Computed values

Ta2Li (P21/m), at 15 GPa
functional: HSE06
calculated band gap: 0.00 eV

Ag2 S4 Ti1 Zn1 (I$\bar{4}$)
functional: r2SCAN
heat of formation: -0.85 eV atom⁻¹

Co3 In1 N1 (Pm$\bar{3}$m)
functional: AM05
volume: 10.8 Å³/atom

Cd2 Hg1 Se5 Zn2 (R3m)
functional: PBEsol
remark: without LO-TO splitting
highest-frequency Γ mode without LO–TO splitting: 226 cm⁻¹

Al4 As1 Ga1 Sb4 (R3m)
functional: r²SCANh
calculated band gap: 0.53 eV

Nb2 Ni1 (I4/mcm)
functional: PET-OMat-S (machine-learned potential)
bulk modulus: 186 GPa

MgAgZn2 (P4/mmm)
functional: HISS
remark: without LO-TO splitting
highest-frequency Γ mode without LO–TO splitting: 250 cm⁻¹

Cd2 Mg2 Te5 Zn1 (Imm2)
functional: PET-MAD-S 1.6 (machine-learned potential)
lowest q = 0 optical phonon frequency ν$_{opt}$ (minus sign if imaginary): 29.89 cm⁻¹
Tr(κ$_{L}$)/3 at 300 K: 5.298 W/(m K)
lattice thermal conductivity (κ$_{xx}$ + κ$_{yy}$ + κ$_{zz}$)/3 at 300 K with one isotope per element: 5.426 W/(m K)

Ag2 Mg1 S4 Sn1 (P$\bar{4}$2m)
functional: r2SCAN
calculated band gap: 0.94 eV

As1 Bi3 Sn2 Zn2 (C2)
functional: r2SCAN
average distance between Bi and its 4 nearest neighbours: 2.828 Å

Co2 Ni1 Pt1 (I4/mmm)
functional: HSE06
heat of formation: -0.32 eV atom⁻¹

wurtzite GaN, under biaxial strain of +2% in the (10$\bar{1}$0) plane
functional: DD-r²SCANH
calculated minimum direct band gap: 3.134 eV
experiment: unstrained GaN (2H, P63mc): band gap 3.4 eV

Li2 Na2 O4 Sn1 (C2/m), uniaxially strained by +3% along [100], zero transverse strain
functional: r2SCAN
remark: without LO-TO splitting
highest-frequency Γ mode without LO–TO splitting: 601 cm⁻¹

La2 Rh1 (R$\bar{3}$m), under biaxial strain of -1.6% in the (0001) plane
functional: rMGGAC
density of states N(E) averaged over approximately E$_{F}$ ± 0.2 eV: 0.993 states/eV per atom
average electron speed at the Fermi level: 3.522 10⁵ m/s

Ir2CdGa (P4/mmm)
functional: MACE-MPA-0 (machine-learned potential)
remark: doubtful: it relaxed to a cell whose proportions differ from the given one's by over 8%
heat of formation: -0.14 eV atom⁻¹

Mg1 Pb4 S4 Se1 (R$\bar{3}$m)
functional: PBEsol
remark: doubtful: the gap is so narrow that the bands may be crossed or inverted
calculated band gap: 0.11 eV

SrMg2TeO6 (R-3), at 2.5 GPa
functional: PBEsol
volume: 12.5 Å³/atom

Al1 Ca1 Hf1 Ir2 (I$\bar{4}$m2)
functional: PET-OMat-S (machine-learned potential)
lowest q = 0 optical phonon frequency ν$_{opt}$ (minus sign if imaginary): 102.3 cm⁻¹

I3 Rb2 Tl1 (Immm)
functional: PBEsol
bulk modulus: 13 GPa

Cd3SnS2Se2 (Cmmm)
functional: rev-vdW-DF2
volume: 23.4 Å³/atom

Au1 Rh1 Ta2 (P4/mmm)
functional: HSE06
volume: 16.2 Å³/atom

fcc Ir (Fm$\bar{3}$m), under uniaxial strain of -0.75% in the [111] direction
functional: PBEsol
phonon contribution to the basal-plane electrical resistivity at 300 K: 4.186 micro-ohm cm
ρ$_{ph}$(300 K) along c: 4.214 micro-ohm cm
EPC constant λ: 0.390
electronic MFP λ$_{e}$ (T = 300 K): 9.393 nm
experiment: unstrained Ir (Fm-3m): resistivity 4.7 μΩ cm (polycrystal, 273 K, handbook value), resistivity 5.3 μΩ cm (298 K, near room temperature), electron–phonon coupling constant 0.34 (by McMillan's formula, from Tc and Debye temperature with mu* = 0.13)

Br6 P1 Rb1 (C2/m)
functional: HSE06
calculated band gap: 1.57 eV

Al1 Mo1 N2 Ta2 (P4/nmm)
functional: r2SCAN
heat of formation: -0.76 eV atom⁻¹

F8 Si1 Sr2 (C2/m)
functional: LDA
lowest q = 0 optical phonon frequency ν$_{opt}$ (minus sign if imaginary): 61.44 cm⁻¹

chalcopyrite-type CuPN$_{2}$, under biaxial strain of -2.4% in the (110) plane
functional: HSE06
calculated band gap: 3.21 eV

Y5InN6 (P2/m)
functional: HSE06
density ρ: 6.269 g cm⁻³
mean NN distance: 2.404 Å
unit-cell edge length a: 5.940 Å
unit-cell parameter b: 3.431 Å
c: 8.364 Å
conventional unit cell angle β: 90.48 deg

As1 Na1 O4 Zn1 (I$\bar{4}$), under uniaxial strain of -2% in the [100] direction
functional: HSEsol
calculated minimum direct band gap: 5.167 eV

Ga1 In4 Sb5 (R3m)
functional: PBEsol
density ρ: 5.653 g cm⁻³
mean NN distance: 2.769 Å
unit-cell edge length a: 4.556 Å
c: 55.78 Å
avg. NN distance at the Ga site (4 neighbors): 2.718 Å

N1 W1 (Cm)
functional: r2SCAN
unit-cell edge length a: 7.152 Å
unit-cell parameter b: 2.916 Å
c: 4.267 Å
density ρ: 15.09 g cm⁻³
mean NN distance: 2.085 Å
conventional unit cell angle β: 101.8 deg
experiment: N1 W1 (phase not stated): density 15940 kg/m³

Ag1 Br1 Ca1 I5 (P1)
functional: HSE06
bulk modulus: 12 GPa

In2 Mg1 S3 Se1 (P1)
functional: r²SCAN+D3(BJ)
conduction-band effective mass: 0.25 m_0